Compound	Symmetry	Case	Functional	Remark	Result	expt.
K2NaLiTe2	P-4m2	-	AK13	-	conduction-band effective mass 0.68 m_e	-
Cu2MgGeSSe3	Cm	at 2 GPa	r2SCAN0	-	mean atomic volume 21.1 Å³/atom	-
NbZr4TiN6	P4mm	-	PET-OMat-S (machine-learned potential)	-	mean atomic volume 11.6 Å³/atom	-
ScRh3B2	P6/mmm	-	r2SCAN meta-GGA	-	mean atomic volume 12.5 Å³/atom	-
Hf3SnSe5Te3	P3m1	-	rVV10	without LO-TO splitting	highest-frequency Γ mode without LO–TO splitting 205 cm-1	-
PdCu2Ga	P4/mmm	-	HSE06 hybrid DFT	-	average DOS within approximately ±0.2 eV of the Fermi level 0.301 states/eV per atom; avg. Fermi velocity v_F 8.789 10⁵ m/s; isotropic shear modulus μ (Hill approximation) 44.44 GPa; E_Hill 120.7 GPa; elastic stiffness constant C11 174.3 GPa; elastic stiffness constant C12 132.6 GPa	-
ZnTiF6	Fm-3m	-1.5% biaxial strain in the (001) plane	DFT-LDA	-	calculated minimum direct band gap 4.107 eV	-
LiVOsPb	F-43m	-	r2SCAN meta-GGA	-	calculated density 12.18 g/cc; mean nearest-neighbor separation 2.721 Å; a-axis lattice constant 6.285 Å; ⟨d⟩ from the Pb site to its 8 NNs 2.721 Å	-
BaIrSiO6	P312	-	HSE06 hybrid DFT	-	elastic stiffness constant C44 38.07 GPa; maximum local spin moment 1.360 μB; ν_VRH 0.311; longitudinal wave speed c_L in a polycrystal 5.529 km s⁻¹; transverse elastic wave velocity in the polycrystal 2.893 km s⁻¹; θ_D^el 402.3 K	-
AgAlS2	Pna21	at 4 GPa	DFT (PBEsol)	without LO-TO splitting	highest-frequency Γ mode without LO–TO splitting 479 cm-1	-
Ru2Rh4In5Ga	I4mm	-	DFT (PBEsol)	-	mean atomic volume 15.7 Å³/atom	-
Y2MnRe3Al4C2	Fmmm	-	r2SCAN meta-GGA	-	net magnetization 0.12 μB/atom	-
ordered Mg0.2Zn0.8Te	I-4m2	-	vdW-DF2	-	mean atomic volume 33.0 Å³/atom	-
BaMgC2O6	R-3	-	HISS	-	calculated minimum direct band gap 7.246 eV	-
LaRu2GeP	I4mm	-	WC	-	average DOS within approximately ±0.2 eV of the Fermi level 0.454 states/eV per atom	-
cubic antiperovskite Sr3NBi	-	-	DFT (PBEsol)	-	isotropic shear modulus μ (Hill approximation) 39.89 GPa; E_Hill 93.64 GPa; elastic stiffness constant C11 104.2 GPa; elastic stiffness constant C12 19.69 GPa; elastic stiffness constant C44 38.39 GPa; ν_VRH 0.174	-
IrSiGe	Pmn21	-	HSE06 hybrid DFT	-	formation enthalpy -0.42 eV per atom	-
YPd6Zn	P4/mmm	-	AM05	-	average DOS within approximately ±0.2 eV of the Fermi level 0.960 states/eV per atom	-
tetragonal MoO2	-	-	WC	-	average DOS within approximately ±0.2 eV of the Fermi level 0.435 states/eV per atom; spin polarisation in the vicinity of the Fermi level 36.58 %; maximum local spin moment 1.064 μB	-
ZrMo2S8	P-3m1	-	rVV10	-	mean atomic volume 25.7 Å³/atom	-
ordered InP0.8Sb0.2	R3m	-	r2SCAN meta-GGA	-	formation enthalpy -0.31 eV per atom	-
chalcopyrite ZnSnAs2	-	-0.5% biaxial strain in the (001) plane	HSE06 hybrid DFT	-	mean atomic volume 25.4 Å³/atom	unstrained ZnSnAs2 (I-42d): volume 25.04 Å³/atom (diffraction)
Hf2N2S	P-3m1	at 6 GPa	MS2	-	mean atomic volume 13.6 Å³/atom	-
Y2InCu3	P4mm	-	r2SCAN meta-GGA	-	mean atomic volume 19.3 Å³/atom	-
GaInAsSb	Pmm2	-	DFT (PBEsol)	-	isotropic shear modulus μ (Hill approximation) 27.13 GPa; E_Hill 69.50 GPa; ν_VRH 0.281; empirically estimated Vickers hardness 4.097 GPa; longitudinal wave speed c_L in a polycrystal 3.997 km s⁻¹; transverse elastic wave velocity in the polycrystal 2.207 km s⁻¹	-
InGa2Ge	P4/mmm	-	OFR2	doubtful	average DOS within approximately ±0.2 eV of the Fermi level 0.381 states/eV per atom; avg. Fermi velocity v_F 11.83 10⁵ m/s	-
MgCu2GeSe4	I-42m	+1.5% uniaxial strain along [001]	HSE06 hybrid DFT	-	calculated minimum direct band gap 1.275 eV; E_strained − E_unstrained 0.619 meV atom⁻¹; σ (uniaxial, tension positive) 0.638 GPa	-
SrGa2Se2Te2	Cccm	-	PET-OMAD-S (machine-learned potential)	-	isotropic shear modulus μ (Hill approximation) 17.24 GPa; E_Hill 42.98 GPa; ν_VRH 0.247; longitudinal wave speed c_L in a polycrystal 3.141 km s⁻¹; transverse elastic wave velocity in the polycrystal 1.821 km s⁻¹; θ_D^el 195.3 K	-
ordered In0.75Al0.25P	I-42m	-	DFT (PBEsol)	-	mean atomic volume 24.0 Å³/atom	-
Ta2CrCo3	R-3m	-	WC	doubtful: it includes the strain energy of another functional's geometry	formation enthalpy -0.23 eV per atom	-
PtMn	P4/mmm	+1.6% uniaxial strain along [001], other dimensions held	LDA (VWN)	-	net magnetization 0.00 μB/atom	-
RbPbH2	C2	-	MACE-MPA-0 (machine-learned potential)	without LO-TO splitting	highest-frequency Γ mode without LO–TO splitting 1289 cm-1	-